{"formula": "tetragonal Ru2CaGeAs", "sg": "I4mm", "xc": "DFT-r2SCAN", "lattice parameter along the a axis [Å]": 4.218, "c lattice constant [Å]": 10.10, "mass density [g/cm^3]": 7.202, "avg. NN distance rNN [Å]": 2.585, "shortest Ge–neighbor distance in the first coordination shell [Å]": 2.424, "longest Ge bond length in the first coordination shell [Å]": 2.690}
{"formula": "triclinic Hf3Se2S3Te", "sg": "P1", "xc": "r2SCANh", "remark": "doubtful: it includes the strain energy of another functional's geometry", "mixing energy relative to Hf3Se5Te and Hf3S5Te in the R3 structure [meV/atom]": 0.128}
{"formula": "trigonal SnGaIO6", "sg": "P312", "xc": "r2SCAN+rVV10", "conduction-band effective mass [m0]": 0.41}
{"formula": "rhombohedral PtNiBr6", "sg": "R-3", "xc": "HSEsol", "remark": "not the ground state; without LO-TO splitting", "maximum zone-center phonon frequency (no LO-TO splitting) [cm⁻¹]": 234}
{"formula": "CuAu-ordered GaAlAs2", "sg": "P-4m2", "xc": "DFT (LDA)", "cell volume per atom [Å³/atom]": 22.4}
{"formula": "orthorhombic Al3Ga3Y2", "sg": "Pmmm", "xc": "DFT-PBEsol", "resistivity ρ at 300 K [μΩ-cm]": 13.3}
{"formula": "orthorhombic Al3Ga2Sb3As2", "sg": "Imm2", "xc": "DD-RSH-CAM", "computed Eg^dir [eV]": 1.351}
{"formula": "hexagonal AlTa3B8", "sg": "P6/mmm", "xc": "PET-OMAD-S (machine-learned potential)", "isotropic shear modulus μ (Hill approximation) [GPa]": 132.1, "aggregate Young's modulus Y (VRH) [GPa]": 333.9, "single-crystal elastic constant C11 [GPa]": 522.5, "single-crystal elastic constant C12 [GPa]": 74.29, "single-crystal elastic constant C13 [GPa]": 145.9, "single-crystal elastic constant C33 [GPa]": 353.4}
{"formula": "trigonal Zn3MgSe2Te2", "sg": "P3m1", "xc": "DFT-PBEsol", "conduction-band effective mass [m0]": 0.09}
{"formula": "In2GaAs2Sb", "sg": "Cm", "xc": "PET-OMAD-S (machine-learned potential)", "θD^el [K]": 230.8}
{"formula": "tetragonal TiGeO4", "sg": "I-4m2", "case": "(001) in-plane biaxial strain of +1%", "xc": "DFT-r2SCAN", "lattice parameter along the a axis [Å]": 3.745, "c lattice constant [Å]": 9.521, "mass density [g/cm^3]": 4.587, "avg. NN distance rNN [Å]": 1.900, "shortest Ti–neighbor distance in the first coordination shell [Å]": 1.939, "longest Ti bond length in the first coordination shell [Å]": 1.998}
{"formula": "cubic VAlSr2O6", "sg": "Fm-3m", "xc": "DFT-PBEsol", "computed electronic band gap [eV]": 1.28}
{"formula": "Ga3P2Sb", "sg": "Cm", "case": "on the lattice of Ga3As2Sb", "xc": "DFT-PBEsol", "frequency of the lowest Γ-point optical mode (negative values denote imaginary frequencies) [cm⁻¹]": 52.06}
{"formula": "hexagonal Ag3Ru", "sg": "P-6m2", "xc": "DFT-HSE06", "average DOS within approximately ±0.2 eV of the Fermi level [states/eV per atom]": 0.377, "spin polarization near EF [%]": -25.81}
{"formula": "monoclinic CdZnBe2Se4", "sg": "Pm", "xc": "DFT-PBEsol", "static εr": 9.6}
{"formula": "tetragonal GaIn3Sc4Sr4", "sg": "I4mm", "case": "uniaxial strain ε = +1% along [110]", "xc": "optPBE-vdW", "computed electronic band gap [eV]": 0.00}
{"formula": "rhombohedral Sn2MgCaO6", "sg": "R3", "xc": "DFT-r2SCAN", "formation energy [eV/atom]": -2.38}
{"formula": "trigonal Zr3S4Te2", "sg": "P3m1", "case": "(0001) in-plane biaxial strain of -3%, no out-of-plane cell relaxation", "xc": "HSE06+D3(BJ)", "average DOS within approximately ±0.2 eV of the Fermi level [states/eV per atom]": 0.212, "elastic strain energy [meV/atom]": 20.37, "average in-plane normal stress (+ tensile, − compressive) [GPa]": -4.589}
{"formula": "tetragonal AlInCu2S4", "sg": "I-42m", "xc": "DFT-HSE06", "remark": "without LO-TO splitting", "maximum zone-center phonon frequency (no LO-TO splitting) [cm⁻¹]": 454}
{"formula": "B3P2Sb", "sg": "Imm2", "case": "at 4 GPa", "xc": "DFT-PBEsol", "cell volume per atom [Å³/atom]": 13.0}
{"formula": "monoclinic Ge4S5Se3", "sg": "Pm", "case": "at the lattice parameters of Pt4S5Se3", "xc": "r2SCAN+D3(BJ)", "average DOS within approximately ±0.4 eV of the Fermi level [states/eV per atom]": 0.146}
{"formula": "Al3P2As", "sg": "I-4m2", "xc": "DFT-r2SCAN", "lattice parameter along the a axis [Å]": 3.917, "c lattice constant [Å]": 16.61, "mass density [g/cm^3]": 2.838, "avg. NN distance rNN [Å]": 2.389, "shortest As–neighbor distance in the first coordination shell [Å]": 2.436, "longest As bond length in the first coordination shell [Å]": 2.436}
{"formula": "tetragonal W2CaBaO8", "sg": "I-4m2", "xc": "DFT-HSE06", "computed electronic band gap [eV]": 6.13}
{"formula": "B19 AuTi martensite", "xc": "EAM (force field)", "cell volume per atom [Å³/atom]": 17.9, "experiment": "AuTi (Pm-3m): volume = 17.23 Å³/atom (diffraction)"}